We ran r2SCAN+U on Mn2SnVO6 (P1, #1) and found that its mean atomic volume is 11 A^3/atom.
We ran r2SCAN+rVV10 on InP3 (R-3m, #166) and found that its mean atomic volume is 20 A^3/atom. Experiment gives InP3 (R-3m) a volume of 19.79 Å³/atom (diffraction).
When ThCr2Si2-type SrPd2Sb2 (I4/mmm) is calculated with r²SCAN, the ρ_calc is 7.60 g/cm^3, the formation energy ΔE_cp relative to the most competing phases is 12 meV atom⁻¹, the E_coh is 3.83 eV per atom and the electronic DOS g(E_F) is 0.36 per eV per atom.
When Zr2Pt3Zn (R-3m, #166) is calculated with r²SCAN, the formation energy from the elements is -0.9 eV per atom.
When NaCu4Si2 (R-3m, #166) is calculated with r2SCAN+rVV10, the mean atomic volume is 15 A^3/atom.
When Gd2MgGe2 (P4/mbm, #127) is calculated with PBE, the maximum local moment m_max is 7.01 μB, the μ_0M is 0.00 T, the abs(P(E_F)) is 0.0 % and the energy by which FM order is favored over the best competing order is -9 meV per magnetic atom.
We ran r2SCAN+U on RaFeF6 (C2/m, #12) and found that its ρ_calc is 5.54 g/cm^3 and its formation energy ΔE_cp relative to the most competing phases is -98 meV atom⁻¹.
When Mg3Bi2 (P-3m1, #164) is calculated with HSE06+D3, the net magnetic moment μ is 0.0 Bohr magnetons per atom.